Calculated properties

r2SCAN+D3(BJ) predicts that Sn2Se3Te in P3m1 has a theoretical band gap of 0.00 eV.
r²SCAN predicts that Mg₄As₂O₉ in P3̄, No. 147 (P3̄ ordered phase, 67% dissimilar pairs) has a theoretical band gap of 1.91 eV.
HSE gives WMoTe₄ in P6̄m2, No. 187 (ε_biax = +4.5% in the (0001) plane) a theoretical band gap of 0.63 eV.
HSE predicts that SrCaZrTiO6 in P-42c (+1% uniaxial strain along [001]) has a theoretical band gap of 4.43 eV.
GGA-PBE gives CdP₄ in P2₁/c, No. 14 (+1.5% strain applied along the [001] axis) a theoretical band gap of 0.32 eV. When unstrained CdP4 (P21/c) is measured, the band gap is 0.91 eV.
HSE gives IrSb₃ in Im3̄, No. 204 (-1.6% strain applied along the [111] axis) a theoretical band gap of 0.70 eV.
HSE06@PBE gives Ga₂B₃P₅ in Imm2, No. 44 a theoretical band gap of 1.12 eV.
B3LYP predicts that Mo2S3Te in P3m1 (+1.5% uniaxial strain along [0001]) has a theoretical band gap of 1.18 eV.
GGA-PBEsol gives Pt₂Pd₂GeSi₃ in Pm, No. 6 (+3% [100]/[010] shear strain) a theoretical band gap of 0.00 eV.
HSE gives Cs₂AgCrCl₆ in P3̄m1, No. 164 (-2% strain applied along the [112̄0] axis) a theoretical band gap of 3.06 eV.
LAK predicts that Ta2Nb4C3 in P-3m1 (+1.5% uniaxial strain along [1-100]) has a theoretical band gap of 0.00 eV.
r²SCAN predicts that Na₂GeS₃ in Cmc2₁, No. 36 has a theoretical band gap of 2.94 eV.
GGA-PBE predicts that Cu₂GaAlTe₄ in I4̄, No. 82 (ε_biax = +0.5% in the (001) plane) has a theoretical band gap of 0.54 eV. In experiments on Cu2GaAlTe4 (alloy, I-42d), the band gap is 1.45 eV (nanostructure).
DFT-LDA gives FePt₃ in P4/mmm, No. 123 a theoretical band gap of 0.00 eV.
PBE+D3(BJ) gives Hf₂Br₃Cl₃ in Cm, No. 8 (ε_biax = -2% in the (001) plane) a theoretical band gap of 0.00 eV.
GGA-PBEsol gives Ti₈C₅ in R3̄m, No. 166 (ε_biax = -1% in the (112̄0) plane) a theoretical band gap of 0.00 eV.
PBE+D3(BJ) predicts that CoCuSb6 in Pmn21 (+1.5% uniaxial strain along [010]) has a theoretical band gap of 0.00 eV.
GGA-PBE gives SrPbTi2O6 in Fm-3m (-0.75% uniaxial strain along [111]) a theoretical band gap of 1.87 eV. When Pb0.5Sr0.5TiO3 (alloy) is measured, the optical gap is 3.55 eV (film).
HSE06@PBE gives InGaAlAs3 in Imm2 a theoretical band gap of 1.21 eV.
HSE gives Ag₂Ga₂Se₃Te in P3m1, No. 156 a theoretical band gap of 0.00 eV.
HSE06@PBE predicts that sinoite (Si₂N₂O) has a theoretical band gap of 6.47 eV.
r²SCAN gives CsLiSO in P3m1, No. 156 a theoretical band gap of 1.19 eV.
HSE06@PBE gives calcite-type InBO₃ a theoretical band gap of 4.65 eV. Measurements on it find a band gap of 5.4 eV (powder).
HSE predicts that zincblende SiGe in F4̄3m, No. 216 has a theoretical band gap of 1.06 eV. When Si0.5Ge0.5 (alloy, amorphous) is measured, the optical gap is 1.43 eV (film, hydrogenated a-Si,Ge:H, about 50 at.% Ge, magnetron sputtered, Tauc plot).
GGA-PBE predicts that GaAlPSb in Cm, No. 8 (fixed GaAlAsSb cell) has a theoretical band gap of 0.29 eV.
GGA-PBE predicts that SnSiGe₂ in P4̄m2, No. 115 (ε_biax = +2% in the (001) plane) has a theoretical band gap of 0.00 eV.
GGA-PBEsol gives Mn3Co2Al3 in P-6m2 a theoretical band gap of 0.00 eV.
RPBE gives GeSiO₄ in F4̄3m, No. 216 (fixed HfSiO₄ cell) a theoretical band gap of 1.06 eV.
r²SCAN gives L10 NiPt in P4/mmm, No. 123 (FM ordering) a theoretical band gap of 0.00 eV. Experimentally, Pt0.5Ni0.5 (alloy, disordered fcc, Fm-3m) has a band gap of 0 eV (a metal, no gap).
optB88-vdW predicts that Mo in P6/mmm has a theoretical band gap of 0.00 eV. In experiments on Mo (phase not stated), the band gap is 0 eV (a metal, no gap).
r²SCAN predicts that InGa₂BN₄ in P3m1, No. 156 (at a pressure of 8 GPa) has a theoretical band gap of 1.37 eV.
HSE predicts that SrZrO₂Se in P4/mmm, No. 123 has a theoretical band gap of 3.25 eV.